| Compound | Symmetry | Case | expt. | Theory | Mean atomic volume [A^3/atom] |
|---|---|---|---|---|---|
| Y$_3$P$_2$Bi | P$\bar{3}$m1 | at 4 GPa | - | r2SCAN | 24.3 |
| Sr$_2$Mo$_2$NO$_5$ | P4/mmm | - | - | r2SCAN | 12.5 |
| RuPt$_2$NiAl$_4$ | Cmmm | +2% biaxial strain in the (010) plane | - | PBEsol | 13.5 |
| NbS2 | P63mc | - | - | rev-vdW-DF2 | 19.3 |
| WNi3 | Pm-3n | - | - | PET-OMat-S (machine-learned potential) | 12.1 |
| CCl$_2$F$_3$I | Cmce | - | - | r2SCAN+rVV10 | 20.4 |
| CaPb2Ti3O9 | Cmmm | at 4.5 GPa | - | PBEsol | 11.6 |
| C$_{36}$H$_{32}$O$_4$ | P$\bar{1}$ | at 2 GPa | C36H32O4 (P-1) at ambient pressure: volume 9.74 Å³/atom (293 K, diffraction) | r2SCAN+D3(BJ) | 8.1 |